{"formula": "TiTaPt2Cu4", "sg": "Pmm2", "xc": "DFT (r2SCAN)", "atomic volume [A^3/atom]": 13.8}
{"formula": "tetragonal SnFr₂I₄", "sg": "I4/mmm", "xc": "DFT (PBEsol)", "atomic volume [A^3/atom]": 51.6}
{"formula": "tetragonal Pb₄STeSe₂", "sg": "P4/mmm", "xc": "MACE-MPA-0 (machine-learned potential)", "atomic volume [A^3/atom]": 31.0}
{"formula": "Zr8Sn3SiGe4", "sg": "Cm", "xc": "DFT (PBEsol)", "atomic volume [A^3/atom]": 19.7}
{"formula": "orthorhombic Cu₄Ni₈NbTa₃", "sg": "Fmm2", "xc": "PET-OMat-S (machine-learned potential)", "atomic volume [A^3/atom]": 12.6}
{"formula": "CuHg2AlSe4", "sg": "I-4", "xc": "MACE-MPA-0 (machine-learned potential)", "atomic volume [A^3/atom]": 26.3}
{"formula": "InAlGaBP4", "sg": "Pm", "xc": "DFT (PBEsol)", "atomic volume [A^3/atom]": 19.1}
{"formula": "monoclinic TaAlSe₃S", "sg": "C2/m", "xc": "rev-vdW-DF2", "atomic volume [A^3/atom]": 22.5}
{"formula": "CdO", "sg": "P63/m", "xc": "PET-OMat-S (machine-learned potential)", "atomic volume [A^3/atom]": 20.6, "experiment": "CdO (Fm-3m): volume = 12.95 Å³/atom (diffraction)"}
{"formula": "ScHfRuIr", "sg": "Imm2", "xc": "r2SCAN+SOC", "atomic volume [A^3/atom]": 16.7}
{"formula": "monoclinic Nb₂CuSe₆", "sg": "C2/m", "xc": "r2SCAN+D3(BJ)", "atomic volume [A^3/atom]": 21.9}
{"formula": "tetragonal CuHfSc", "sg": "I4mm", "xc": "PET-MAD-S 1.6 (machine-learned potential)", "atomic volume [A^3/atom]": 18.9}
{"formula": "monoclinic Ga₄AuAgPt₂", "sg": "Pm", "xc": "DFT (r2SCAN)", "atomic volume [A^3/atom]": 16.7}
{"formula": "monoclinic Hf₅C₄N", "sg": "C2/m", "xc": "PET-OMat-S (machine-learned potential)", "atomic volume [A^3/atom]": 12.4}
{"formula": "rhombohedral Nb₂Ta₃TiGe₃", "sg": "R3", "xc": "DFT (r2SCAN)", "atomic volume [A^3/atom]": 18.0}
{"formula": "Sr2TiSnO6", "sg": "Fm-3m", "xc": "MACE-MPA-0+D3(BJ) (machine-learned potential)", "atomic volume [A^3/atom]": 12.7}